DFT results

Task: estimate the PBEsol result for MgMnO$_{2}$ in P2$_{1}$/m, #11 (shear strain of +0.75% between the [100] and [010] directions) (remark: doubtful).
Answer: electron band mass 1.81 m0

Task: estimate the PBEsol result for Ta5W2 in I4/mmm.
Answer: V/N 17.0 Å3/atom

Q: What does r2SCAN+D3(BJ) give for GePSe in C2/m, #12?
A: The V/N is 23.6 Å3/atom.

Q: What does r2SCAN give for CoMoTa in P3m1, #156?
A: The calculated VBM–CBM gap is 0.00 eV.

Task: estimate the AM05 result for CoSn4 in P4/nbm.
Answer: V/N 21.5 Å3/atom

Q: What does PBEsol give for Ba$_{2}$CoSe$_{6}$Zn in Fm$\bar{3}$m, #225?
A: The V/N is 23.7 Å3/atom.

Task: estimate the PET-OMAD-S (machine-learned potential) result for BeSTe$_{3}$Zn$_{3}$ in R3m, #160.
Answer: ΔH$_{f}$ -0.46 eV/atom

Q: What does MACE-MPA-0+D3(BJ) (machine-learned potential) give for CdMgO$_{6}$Sn$_{4}$ in Pm, #6?
A: The minimum optical phonon frequency ω$_{min}$ at the Γ point (imaginary modes negative) is 41.79 cm-1.

Task: estimate the RPA@r2SCAN result for FeLiN in Pmn2$_{1}$, #31 (remark: doubtful: it includes the strain energy of another functional's geometry).
Answer: ΔH$_{f}$ -0.26 eV/atom

As measured, MgSe (zinc blende, F-43m) at ambient pressure has a band gap of 4.05 eV (300 K).
Q: What does B3PW91 give for rock-salt magnesium selenide (external pressure of 2 GPa)?
A: The calculated VBM–CBM gap is 3.14 eV.

Task: estimate the r2SCAN result for Ba$_{4}$LiMg$_{3}$ in P4/mmm, #123.
Answer: ΔH$_{f}$ -0.04 eV/atom

Task: estimate the AM05 result for davemaoite (calcium metasilicate) in Pm$\bar{3}$m, #221.
Answer: hole effective mass (harmonic mean over directions) 0.858 m0

Q: What does r2SCAN give for Co2PtPd in Pmmm (on the lattice of Co2PtCu)?
A: The electronic density of states near the Fermi level (within about 0.2 eV) is 0.678 states/eV per atom, the average Fermi velocity is 4.464 10⁵ m/s, the spin polarization around the Fermi energy is -54.39 %, the max. atomic spin moment m$_{s}$ is 2.089 Bohr magnetons and the orbital moment of the most magnetic element is 0.076 Bohr magnetons.

Task: estimate the r2SCAN-L result for InNbS3 in P21/m (+1% biaxial strain in the (100) plane).
Answer: electronic density of states near the Fermi level (within about 0.2 eV) 0.211 states/eV per atom

Q: What does PET-OMat-S (machine-learned potential) give for LaAu2PdGa2 in P-3m1?
A: The ΔH$_{f}$ is -0.66 eV/atom.

Q: What does revTPSS give for TiTe3 in P4/mmm?
A: The electronic density of states near the Fermi level (within about 0.2 eV) is 0.668 states/eV per atom, the spin polarization around the Fermi energy is 54.03 % and the max. atomic spin moment m$_{s}$ is 1.625 Bohr magnetons.

Q: What does BEEF-vdW give for Al$_{5}$Cu$_{3}$NiPt in P4mm, #99?
A: The electronic density of states near the Fermi level (within about 0.2 eV) is 0.233 states/eV per atom.

Q: What does PET-OMAD-S+D3(BJ) (machine-learned potential) give for tetragonal TiKRbCl6 in I-4?
A: The bulk modulus B is 21 GPa.

Task: estimate the PBEsol result for Al$_{4}$InNP$_{4}$ in Imm2, #44 (remark: doubtful).
Answer: mean clamped-ion dielectric constant 8.909 and zero-frequency electronic refractive index (directional average) 2.985

Task: estimate the rev-vdW-DF2 result for bismuth monosulfide in P$\bar{3}$m1, #164 (shear strain of +2.4% between the [1$\bar{1}$00] and [0001] directions).
Answer: ΔE vs. the undeformed cell 1.173 meV atom⁻¹ and shearing stress 0.583 GPa

Task: estimate the HSE06 result for Na2Ba2UO2S4 in P-1 (+2.4% uniaxial strain along [001]) (remark: doubtful).
Answer: electron band mass 3.65 m0

Q: What does r2SCAN+D3(BJ) give for Hf$_{3}$PtS$_{4}$Te$_{4}$ in P2/m, #10 ((100) in-plane biaxial strain of +3%, no out-of-plane cell relaxation)?
A: The mean nearest-neighbour (NN) spacing is 2.639 angstrom, the d$_{min}$(Te–first shell) is 2.868 angstrom and the d$_{max}$ from Te to its first coordination shell is 2.953 angstrom.

Task: estimate the PET-MAD-S 1.6+D3(BJ) (machine-learned potential) result for HfI$_{2}$S$_{2}$ in P$\bar{1}$, #2.
Answer: ΔH$_{f}$ -1.26 eV/atom

Q: What does MACE-MPA-0 (machine-learned potential) give for Ag3InAl2Se6 in I-42d?
A: The ΔH$_{f}$ is -0.57 eV/atom.

Q: What does HSE06 give for As$_{4}$CdGa$_{4}$Se in Cm, #8?
A: The mean distance d$_{avg}$ of the 4 nearest atoms from the As site is 2.477 angstrom.

Q: What does PBEsol give for Ca2Ti2SnO8 in C2/m (+3% uniaxial strain along [001]) (remark: doubtful)?
A: The hole effective mass (harmonic mean over directions) is 2.510 m0.

Task: estimate the PET-MAD-S 1.6 (machine-learned potential) result for Ba$_{4}$Mg$_{3}$Zn in P4/mmm, #123 (-1.2% equibiaxial strain in (001)).
Answer: ΔE vs. the undeformed cell 0.981 meV atom⁻¹ and mean biaxial stress (tension positive) -0.329 GPa

As measured, HgTe (F-43m) has a volume of 34.01 Å³/atom (diffraction).
Q: What does WC give for wurtzite HgTe in P63mc?
A: The V/N is 34.9 Å3/atom.

Task: estimate the HSE06 result for As$_{2}$GeO$_{8}$Pb in C2/m, #12.
Answer: V/N 13.5 Å3/atom

Task: estimate the PBEsol+DMFT result for TiNiCo6 in P4/mmm (P4/mmm order with 67% unlike pairs).
Answer: largest long-lived d-shell local moment in the paramagnetic state 0.535 Bohr magnetons, maximum equal-time d-shell moment 1.612 Bohr magnetons and QP mass enhancement 1.881

Task: estimate the BLYP result for In$_{2}$P$_{4}$Pb$_{3}$Zn$_{2}$ in P$\bar{3}$m1, #164.
Answer: electronic density of states near the Fermi level (within about 0.4 eV) 0.285 states/eV per atom

Task: estimate the rVV10 result for HfS$_{6}$SnTa in Cm, #8.
Answer: V/N 22.5 Å3/atom